Calculations on C4H5N3O2 [#1] (at 2 gigapascals) with r2SCAN+D3(BJ) (remark: doubtful: it relaxed to a cell whose proportions differ from the given one's by over 8%) yield a directionally averaged hole effective mass (harmonic mean) of 1.623 m₀. Calculations on Mn4N3 (manganese nitride) [#139] with SevenNet-l3i5 (machine-learned potential) (remark: without LO-TO splitting) yield a maximum zone-center phonon frequency (no LO-TO splitting) of 447 cm-1. With r2SCAN, we obtain for Li2MnCl4 (lithium manganese chloride) [#121] (all spins aligned parallel) a calculated band gap of 4.5 eV. With PBEsol, we obtain for the Pd-Ag-Zn-Al compound PdAgZnAl [#216] a heat of formation of -0.4 eV atom⁻¹. Calculations on Fe5B2Si [#140] (uniaxial strain ε = +2.4% along [100]) with r2SCAN yield an average volume per atom of 10 A^3/atom. Calculations on LiNa2SbSe4 [#82] with WC yield a conduction-band effective mass of 0.73 m₀. With MGGAC, we obtain for C4O6 [#14] (remark: doubtful) a directionally averaged hole effective mass (harmonic mean) of 5.146 m₀. With PBEsol, we obtain for Co2B (cobalt boride) [#140] (at 2.5 gigapascals) a density of states N(E) averaged over approximately EF ± 0.2 eV of 1.046 states/eV per atom, a near-EF spin polarization of -48.86 % and a maximum site-projected spin moment of 0.926 μ_B. Experimentally, Co2B (tetragonal CuAl2-type, I4/mcm) at ambient pressure has an ordered moment of 0.8 μB (for Co). Calculations on TiCdTeO6 [#163] with SevenNet-l3i5 (machine-learned potential) yield a vt (polycrystal) of 2.700 km s⁻¹ and an elastic Debye temperature θD of 384.4 K. Calculations on NaBiS2 (sodium bismuth sulfide) [#141] (uniaxial strain ε = -0.5% along [110]) with PBEsol yield a calculated band gap of 0.7 eV. Measurements on NaBiS2 (alloy, Fm-3m) find a band gap of 1.4 eV (nanostructure, optical absorption). With PBEsol, we obtain for AlVTa2O8 (aluminum vanadium tantalum oxide) [#82] a maximum site-projected spin moment of 1.695 μ_B. With PBEsol, we obtain for Sc4ZrN5 (scandium zirconium nitride) [#87] a bulk modulus of 226 GPa. With PBEsol, we obtain for Al8GaInAs4P6 [#6] (remark: doubtful) a conduction-band effective mass of 0.34 m₀. With revM11, we obtain for MgZn3Hg2Te6 (magnesium zinc mercury telluride) [#5] (+1.6% (001) biaxial strain) a calculated direct gap Eg,dir of 5.473 eV. Calculations on Ru2Co2Cu2AlGa [P4mm] with PBEsol yield a density of states N(E) averaged over approximately EF ± 0.2 eV of 1.133 states/eV per atom, a near-EF spin polarization of -42.89 % and a maximum site-projected spin moment of 1.086 μ_B. With HSE06, we obtain for Ni3ZnO7 (nickel zinc oxide) [#148] a calculated direct gap Eg,dir of 2.697 eV.